Calculated properties

Ca3Au4Ge2 (C2/m) by r2SCAN → unit-cell edge length a 10.68 Å, b 4.551 Å, unit-cell parameter c 8.756 Å
AuZnGe (F-43m) by r2SCAN → unit-cell edge length a 6.076 Å, density 9.919 g/cm^3, mean distance to the closest neighbouring atom 2.631 Å, minimum atomic pair distance r_min 2.631 Å
HfNb4C3 (P63/mmc) by r2SCAN → unit-cell edge length a 3.152 Å, unit-cell parameter c 25.54 Å
La5Y3Sb8 (R-3m) by r2SCAN → unit-cell edge length a 9.101 Å, unit-cell parameter c 22.27 Å
HfAuAl (P-62m) by r2SCAN → unit-cell edge length a 6.777 Å, unit-cell parameter c 4.108 Å, density 12.27 g/cm^3, mean distance to the closest neighbouring atom 2.682 Å, minimum atomic pair distance r_min 2.591 Å
PdNi5PtGe4 (P3m1) by r2SCAN → unit-cell edge length a 3.927 Å, unit-cell parameter c 11.14 Å
Sc2Hf3Co2 (P-1) by r2SCAN → unit-cell edge length a 3.283 Å, b 5.755 Å, unit-cell parameter c 7.842 Å, density 9.247 g/cm^3, mean distance to the closest neighbouring atom 2.576 Å, mean nearest-neighbour (NN) distance of hafnium for a coordination number of 3 2.597 Å
Mn2NiO8, sheet by r2SCAN → unit-cell edge length a 4.941 Å, z_max − z_min of the atomic positions 6.514 Å
Sb4Te3 (R-3m), Se substituting for Te (3-fold site), 3.7% Se by r2SCAN → unit-cell edge length a 4.309 Å, unit-cell parameter c 43.39 Å, mean dopant–neighbour distance over the 3 closest atoms 2.822 Å, relative variation of the volume per atom -0.329 %
ZrNiCu4 (F-43m), vanadium on the zirconium site, 12.5% V by r2SCAN → unit-cell edge length a 6.753 Å, mean dopant–neighbour distance over the 16 closest atoms 2.765 Å, relative variation of the volume per atom -1.013 %
YMnCrSi2 (I-4m2) by PBEsol → unit-cell edge length a 3.867 Å, unit-cell parameter c 10.36 Å
SrAl4O7 (C2/c), Pb substituting for Al (site 1 of 2), 1 in 16 by HSE06 → unit-cell edge length a 13.24 Å, b 9.131 Å, unit-cell parameter c 5.571 Å, mean dopant–neighbour distance over the 4 closest atoms 2.182 Å, relative variation of the volume per atom 2.817 %
Sc2VRh5B2 (P4/mbm), Zr substituting for V, 1 in 4 by r2SCAN → unit-cell edge length a 9.300 Å, unit-cell parameter c 3.108 Å, mean dopant–neighbour distance over the 8 closest atoms 2.694 Å, relative variation of the volume per atom 1.421 %
LaFeSi2 (Cmcm), germanium on the silicon site (Ge_Si) (5-fold site), 1 in 16 by r2SCAN → unit-cell edge length a 4.169 Å, b 17.19 Å, unit-cell parameter c 4.046 Å, mean dopant–neighbour distance over the 5 closest atoms 2.404 Å, relative variation of the volume per atom 0.507 %
ZrFe6Ge6 (P6/mmm) by PBEsol (remark: not the ground state) → unit-cell edge length a 4.960 Å, unit-cell parameter c 7.935 Å, density 8.467 g/cm^3, mean distance to the closest neighbouring atom 2.476 Å, minimum atomic pair distance r_min 2.443 Å [measured: a = 5.041, c = 8.027 Å (2 K, powder neutron diffraction)]
Pd2Au3Cu (C2/m), cobalt on the palladium site (Co_Pd) (site 1 of 3), 1 in 12 by r2SCAN → unit-cell edge length a 4.010 Å, b 12.15 Å, unit-cell parameter c 7.675 Å, mean dopant–neighbour distance over the 12 closest atoms 2.815 Å, relative variation of the volume per atom -0.415 %
chalcopyrite copper aluminum diselenide, nickel on the aluminum site (Ni_Al), 1 in 10 by r2SCAN → unit-cell edge length a 5.581 Å, unit-cell parameter c 11.04 Å, mean dopant–neighbour distance over the 4 closest atoms 2.358 Å, relative variation of the volume per atom -0.502 %
FePd6Al (P4/mmm) by r2SCAN → unit-cell edge length a 5.462 Å, unit-cell parameter c 3.873 Å
Nb3Mo3SnGe (R3) by r2SCAN → unit-cell edge length a 7.228 Å, unit-cell parameter c 8.873 Å
Co3Pd3Ni (R3m) by PBEsol → unit-cell edge length a 2.618 Å, unit-cell parameter c 43.91 Å, density 10.61 g/cm^3, mean distance to the closest neighbouring atom 2.526 Å, minimum atomic pair distance r_min 2.434 Å
MgSc2MoO6 (R3), antimony on the magnesium site (Sb_Mg), 1 in 4 by r2SCAN → unit-cell edge length a 5.313 Å, unit-cell parameter c 14.18 Å, mean dopant–neighbour distance over the 6 closest atoms 2.192 Å, relative variation of the volume per atom 2.383 %
Y2Pt4Ga3Si (P-4m2), Pb substituting for Si, 1 in 4 by r2SCAN → unit-cell edge length a 4.159 Å, unit-cell parameter c 10.59 Å, mean dopant–neighbour distance over the 4 closest atoms 2.713 Å, relative variation of the volume per atom 1.885 %
Y7Rh3 (P63mc) by r2SCAN → unit-cell edge length a 9.814 Å, unit-cell parameter c 6.234 Å [measured: a = 9.793, c = 6.196 Å (D10/2 (Th7Fe3 type))]
FeSi-type RuGe by r2SCAN → unit-cell edge length a 4.857 Å [measured: a = 4.846 Å (FeSi type, x-ray diffraction)]